Computed values

Q: What does HISS give for Ag5Al in No. 65?
A: The mean density of states in a window of roughly ±0.2 eV centred on EF is 0.241 states/eV per atom.

Task: estimate the DFT-PBEsol result for a neutral Se monovacancy in AgMnSe2 in No. 164 (36-atom supercell, referenced to the pure elements).
Answer: energy of formation 1.06 eV

Q: What does DFT-HSE06 give for the (11-20) NaICl2 surface in No. 194 (10.9 Å thick film)?
A: The average distance from each atom to its closest neighbor is 2.617 Å, the distance between the top and bottom atomic planes of the slab is 8.997 Å and the smallest interatomic separation is 2.549 Å.

Task: estimate the DFT (LDA) result for a neutral P-on-In antisite defect (site 2 of 3) in In7GaP8 in No. 42 (32-atom supercell, referenced to the pure elements) (remark: doubtful: it includes the strain energy of another functional's geometry).
Answer: energy of formation 2.28 eV

Task: estimate the optB88-vdW result for Bi substituting for Se (site 7 of 10) in ZrSnPt3Se10 in P3m1 (1 in 30).
Answer: mean density of states in a window of roughly ±0.4 eV centred on EF 0.210 states/eV per atom

Q: What does DFT-HSE06 give for pyrite-type RhO2 (remark: doubtful: it includes the strain energy of another functional's geometry)?
A: The ΔEf is -0.63 eV per atom.
Experimentally, RhO2 (P42/mnm) has a formation enthalpy of -245 kJ/mol (extrapolated from measurements at 850 to 1,050 K, at 298 K, from a solid-state electrochemical cell's emf).

Q: What does DFT-HSE06 give for Ca2PdAu in No. 65?
A: The calculated Eg is 0.00 eV.

Q: What does DFT-HSE06 give for the (1 0 0) RbIO3 surface in No. 31 (12.6 Å thick film)?
A: The γ_surf is 0.17 J m⁻².